When ZrV4W (F-43m) (at 3 GPa) is calculated with SevenNet-l3i5 (machine-learned potential) (remark: without LO-TO splitting), the maximum zone-center phonon frequency (no LO-TO splitting) is 288 cm-1.
When Ga3GeSe2 (Immm) is calculated with HSE (remark: without LO-TO splitting), the maximum zone-center phonon frequency (no LO-TO splitting) is 188 cm-1.
We ran SevenNet-0 (machine-learned potential) on Co1 Hf3 (P4/mmm, #123) (remark: doubtful: it relaxed to a cell whose proportions differ from the given one's by over 8%; without LO-TO splitting) and found that its maximum zone-center phonon frequency (no LO-TO splitting) is 106 cm-1.
We ran GGA-PBEsol on Be2 S1 Se1 (P-4m2, #115) (at p = 2 GPa) (remark: without LO-TO splitting) and found that its maximum zone-center phonon frequency (no LO-TO splitting) is 647 cm-1.
When Cu1 Ni2 Pb1 (I4/mmm, #139) is calculated with HSE (remark: without LO-TO splitting), the maximum zone-center phonon frequency (no LO-TO splitting) is 209 cm-1.
When C1 Ge2 Si5 (P3m1, #156) is calculated with DFT-LDA (remark: without LO-TO splitting), the maximum zone-center phonon frequency (no LO-TO splitting) is 640 cm-1.
When Cu1 Hg2 In1 Te4 (Cm, #8) is calculated with r²SCAN (remark: without LO-TO splitting), the maximum zone-center phonon frequency (no LO-TO splitting) is 166 cm-1.
When F8 Mg1 O2 Ta1 V1 (Cm, #8) is calculated with PET-OMat-S+D3(BJ) (machine-learned potential) (remark: without LO-TO splitting), the maximum zone-center phonon frequency (no LO-TO splitting) is 1074 cm-1.
We ran GGA-PBEsol on Ga1 Ru2 Y3 (P4/mmm, #123) (remark: without LO-TO splitting) and found that its maximum zone-center phonon frequency (no LO-TO splitting) is 217 cm-1.
When Cu2Co (P-3m1) is calculated with SevenNet-l3i5 (machine-learned potential) (remark: without LO-TO splitting), the maximum zone-center phonon frequency (no LO-TO splitting) is 282 cm-1.
When Al1 Ru1 Sc2 (P4/mmm, #123) (at p = 1.5 GPa) is calculated with PET-OMat-S (machine-learned potential) (remark: without LO-TO splitting), the maximum zone-center phonon frequency (no LO-TO splitting) is 323 cm-1.
When P4 Ru1 Si4 (P1, #1) is calculated with MACE-MPA-0 (machine-learned potential) (remark: without LO-TO splitting), the maximum zone-center phonon frequency (no LO-TO splitting) is 436 cm-1.
We ran GGA-PBEsol on Co1 Ti3 (Immm, #71) (applied [100]–[001] shear of +1.5%) (remark: without LO-TO splitting) and found that its maximum zone-center phonon frequency (no LO-TO splitting) is 315 cm-1.
When O2 Se1 (P212121, #19) is calculated with GGA-PBEsol (remark: without LO-TO splitting), the maximum zone-center phonon frequency (no LO-TO splitting) is 926 cm-1.
When Co1 Ga1 Mg1 (I4mm, #107) is calculated with r²SCAN (remark: without LO-TO splitting), the maximum zone-center phonon frequency (no LO-TO splitting) is 314 cm-1.
We ran PET-MAD-S 1.6 (machine-learned potential) on Ge1 Ir6 Si1 (I-42m, #121) (uniaxial strain ∥ [001]: +1.5%) (remark: without LO-TO splitting) and found that its maximum zone-center phonon frequency (no LO-TO splitting) is 364 cm-1.
We ran DFT-LDA on V3Cu (Cmmm) (remark: without LO-TO splitting) and found that its maximum zone-center phonon frequency (no LO-TO splitting) is 285 cm-1.
We ran GGA-PBEsol on Ba6 S5 Te1 (C2/m, #12) (remark: without LO-TO splitting) and found that its maximum zone-center phonon frequency (no LO-TO splitting) is 216 cm-1.
When Hf6 Se3 Te1 (Amm2, #38) is calculated with r2SCAN+rVV10 (remark: without LO-TO splitting), the maximum zone-center phonon frequency (no LO-TO splitting) is 210 cm-1.
We ran r²SCAN on Au1 Ca1 Cu2 Y2 (I4mm, #107) (fixed CaY2Pt2Au cell) (remark: without LO-TO splitting) and found that its maximum zone-center phonon frequency (no LO-TO splitting) is 204 cm-1.
When Ba2 Ir1 O4 (I4/mmm, #139) (applied [100]–[001] shear of +1.2%) is calculated with GGA-PBEsol (remark: without LO-TO splitting), the maximum zone-center phonon frequency (no LO-TO splitting) is 593 cm-1.
When As6 Ga5 In1 (P31m, #157) (uniaxial strain ∥ [11-20]: +1.5%) is calculated with MACE-MPA-0 (machine-learned potential) (remark: without LO-TO splitting), the maximum zone-center phonon frequency (no LO-TO splitting) is 245 cm-1.
When Hf1 S4 Se2 Sn2 (Cm, #8) (+2.4% equibiaxial strain in (001), other strain components zero) is calculated with r2SCAN+D3(BJ) (remark: without LO-TO splitting), the maximum zone-center phonon frequency (no LO-TO splitting) is 314 cm-1.
When La2 P2 Pd1 Pt1 (P-6m2, #187) is calculated with GGA-PBEsol (remark: without LO-TO splitting), the maximum zone-center phonon frequency (no LO-TO splitting) is 290 cm-1.
When GeS2 (Pna21) (on the lattice of SiS2) is calculated with GGA-PBEsol (remark: without LO-TO splitting), the maximum zone-center phonon frequency (no LO-TO splitting) is 415 cm-1.
Measurements on unstrained InSb (F-43m) find a highest zone-centre phonon of 179.5 cm⁻¹ (300 K, THz-TDS and far-FTIR reflectivity). When zinc-blende InSb (F-43m, #216) (uniaxial [110] strain of +2%, laterally clamped) is calculated with PET-OMAD-S+D3(BJ) (machine-learned potential) (remark: without LO-TO splitting), the maximum zone-center phonon frequency (no LO-TO splitting) is 180 cm-1.
When Pt1 Si1 Ti1 (Pnma, #62) is calculated with GGA-PBEsol (remark: without LO-TO splitting), the maximum zone-center phonon frequency (no LO-TO splitting) is 452 cm-1.
When B2 CoGa (Pm-3m) (+3% biaxial strain in the (111) plane) is calculated with GGA-PBEsol (remark: without LO-TO splitting), the maximum zone-center phonon frequency (no LO-TO splitting) is 261 cm-1.
We ran GGA-PBEsol on Nb1 O1 (Pm-3m, #221) ((110) in-plane biaxial strain of +3%) (remark: without LO-TO splitting) and found that its maximum zone-center phonon frequency (no LO-TO splitting) is 483 cm-1.
We ran DFT-LDA on NiGaP (F-43m) (remark: without LO-TO splitting) and found that its maximum zone-center phonon frequency (no LO-TO splitting) is 239 cm-1.
When ZrO2 (P21/c) is measured, the highest zone-centre phonon is 753 cm⁻¹ (monoclinic, powder, Raman spectroscopy). We ran r²SCAN on monoclinic ZrO2 (P21/c, #14) (remark: without LO-TO splitting) and found that its maximum zone-center phonon frequency (no LO-TO splitting) is 748 cm-1.
When Ag3 Hf2 Ti1 Zr6 (Cmmm, #65) ((001) in-plane biaxial strain of -1.5%) is calculated with GGA-PBEsol (remark: without LO-TO splitting), the maximum zone-center phonon frequency (no LO-TO splitting) is 212 cm-1.